Simulation summary

Experimentally, unstrained AlSb (F-43m) has a band gap of 1.6 eV. GW (G₀W₀@LDA) gives wurtzite AlSb (P63mc) (+2.4% biaxial strain in the (0001) plane) a theoretical band gap of 0.79 eV.
WC predicts that orthorhombic Ir₂NiCuAl₈ (#21) has a theoretical band gap of 0.00 eV.
Experiment gives unstrained La2O3 (P-3m1) an electronic permittivity of 4 (refractive index squared). DFT (PBE) predicts that hexagonal La2O3 (P-3m1) (+3% biaxial strain in the (0001) plane) has a lowest optical phonon frequency at Γ (imaginary shown as negative) of 96.81 cm-1 and an average high-frequency dielectric constant of 4.802.
WC predicts that tetragonal Fe₃Pt₂Ni (#123) (remark: not the ground state) has a magnetic moment per atom of 1.67 μB per atom.
HSEsol gives a two-dimensional crystal of GeMoTe₃ a magnetic moment per atom of 0.60 μB per atom.
DFT (PBE) predicts that monoclinic Ca₄BiNbS₈ (#12) (remark: without LO-TO splitting) has a highest optical phonon frequency at Γ of 360 cm-1.
DFT (PBE) predicts that trigonal TaWCrC (#156) has an E_f of 0.02 eV/atom.
PBE+D3(BJ) predicts that W4S5Se3 (P3m1) (-3% biaxial strain in the (0001) plane) has a directional harmonic mean hole mass ⟨1/mh*⟩⁻¹ of 1.212 m_0, a strain energy of 30.77 meV atom⁻¹ and a mean biaxial stress (tension positive) of -9.317 GPa.